Benchmark for C6H4BrNO (P21/c)

### Volume
| source | value | notes |
|---|---|---|
| rVV10 | 11.71 Å³/atom | calculated |
| r2SCAN+D3(BJ)-ATM | 11.92 Å³/atom | calculated |
| r2SCAN+rVV10 | 11.3 Å³/atom | calculated |
| r2SCAN+D3(BJ) | 11.79 Å³/atom | calculated |
| MACE-MPA-0+D3(BJ) (machine-learned potential) | 12.5 Å³/atom | calculated |
| HSE06+D3 | 12.44 Å³/atom | calculated |
| experiment | 12.52 Å³/atom | 290 K, diffraction |